{"compound": "HfSnSi2O8", "space_group": "P2", "system": "+2% biaxial strain in the (010) plane", "method": "DFT-PBE", "longest Si–X distance (X = first-shell neighbor) [Å]": 1.939, "perpendicular strain ε⊥ along the (010) normal [%]": -1.908}
{"compound": "BiTeCl", "system": "2D form", "method": "DFT (LDA)", "EA [eV]": 4.48}
{"compound": "Mg2SnSe2Te", "space_group": "P3m1", "system": "at 1.5 GPa", "method": "DFT-PBE", "lattice parameter a [Å]": 4.079, "cell length c [Å]": 10.17, "volumetric mass density [g/cm³]": 5.132, "average nearest-neighbor distance ⟨dNN⟩ [Å]": 2.833}
{"compound": "B20 NiSi", "method": "CHGNet 0.3.0 (machine-learned potential)", "atomic volume [Å3/atom]": 11.5, "experiment": "NiSi (Pnma): volume = 12.15 Å³/atom (diffraction)"}
{"compound": "CdSnS2", "space_group": "P-6m2", "method": "rev-vdW-DF2", "remark": "doubtful: the gap is so narrow that the bands may be inverted", "electron effective mass m* [m_e]": 0.22}
{"compound": "ordered Sn0.5Ge0.5S", "space_group": "Pmc21", "method": "DFT (LDA)", "remark": "doubtful: it includes the strain energy of another functional's geometry", "formation energy per atom [eV atom⁻¹]": -0.44}
{"compound": "Nb3CN2", "space_group": "C2/m", "system": "-1.5% biaxial strain in the (001) plane", "method": "DFT-PBEsol", "lattice parameter a [Å]": 10.18, "length of lattice vector b [Å]": 3.066, "cell length c [Å]": 8.832, "volumetric mass density [g/cm³]": 8.412, "average nearest-neighbor distance ⟨dNN⟩ [Å]": 2.168, "minimum first-shell distance around C [Å]": 2.157}
{"compound": "barium calcium fluoride (BaCa2F6)", "space_group": "P-3m1", "system": "-1.6% biaxial strain parallel to (0001)", "method": "PET-OMAD-S+D3(BJ) (machine-learned potential)", "atomic volume [Å3/atom]": 14.7}
{"compound": "ordered Sc0.75Al0.25N", "space_group": "P21/m", "system": "-1.2% biaxial strain parallel to (001)", "method": "PET-MAD-S 1.6 (machine-learned potential)", "E(ε) − E(0) [meV per atom]": 5.028, "mean in-plane stress (negative in compression) [GPa]": -6.504}
{"compound": "LaNbO4", "space_group": "P-4m2", "system": "on the lattice of YNbO4", "method": "SCAN", "computed minimum vertical band gap [eV]": 1.615, "experiment": "unstrained LaNbO4 (monoclinic fergusonite, C2/c): band gap = 4.35 eV (powder, UV-vis diffuse reflectance)"}
{"compound": "TiSi5C6", "space_group": "P3m1", "method": "DFT-PBEsol", "atomic volume [Å3/atom]": 10.8}
{"compound": "Mo-Ir compound MoIr3", "space_group": "Pm-3m", "method": "MACE-MPA-0 (machine-learned potential)", "remark": "without LO-TO splitting", "highest phonon wavenumber at q = 0 (without LO–TO splitting) [cm^-1]": 145}
{"compound": "KSrCO3F", "space_group": "P-6m2", "system": "+0.75% uniaxial strain along [0001]", "method": "DFT-PBE", "electron effective mass m* [m_e]": 0.62}
{"compound": "cubic perovskite PbZrO3", "method": "DFT-PBE", "VRH shear modulus G [GPa]": 77.92, "aggregate Young's modulus Y (VRH) [GPa]": 200.5, "elastic stiffness coefficient c11 [GPa]": 294.6, "elastic stiffness coefficient c12 [GPa]": 87.31, "elastic stiffness coefficient c44 [GPa]": 64.29, "experiment": "C11 = 180.3 GPa (cubic perovskite, single crystal, paraelectric phase, softened close to the antiferroelectric transition temperature, Brillouin light scattering), C44 = 71.3 GPa (cubic perovskite, single crystal, paraelectric phase, about 151 K above the antiferroelectric transition, Brillouin light scattering)"}
{"compound": "MoCo2", "space_group": "Fd-3m", "system": "+1.5% uniaxial strain along [001]", "method": "MACE-MPA-0 (machine-learned potential)", "E(ε) − E(0) [meV per atom]": 1.871, "uniaxial stress (tension positive) [GPa]": 3.319}
{"compound": "cadmium chloride (CdCl2)", "space_group": "R-3m", "method": "PBE+D3(BJ)", "lattice parameter a [Å]": 3.864, "cell length c [Å]": 17.57, "volumetric mass density [g/cm³]": 4.021, "average nearest-neighbor distance ⟨dNN⟩ [Å]": 2.657, "minimum first-shell distance around Cd [Å]": 2.657, "longest Cd–X distance (X = first-shell neighbor) [Å]": 2.657, "experiment": "a = 3.854 Å (CdCl2 type), density = 4.05 g/cm³ (given as relative density)"}